First-principles data

PET-OMAD-S (machine-learned potential) gives rock-salt tantalum carbide (at 2 GPa) a mean atomic volume of 11 Å3/atom. In the lab, TaC (Fm-3m) at ambient pressure shows a volume of 11.04 Å³/atom (diffraction). PBEsol predicts that InB2N2P (P3m1) has a mean atomic volume of 11 Å3/atom.